DFT results

Task: estimate the RPBE result for hexagonal InSc₃ (space group P6₃/mmc, No. 194).
Answer: Sc spin magnetic moment ms 0.38 Bohr magnetons
In experiments on it, the ordered moment is 0.045 μB (for Sc, zero-field magnetization extrapolated to T = 0).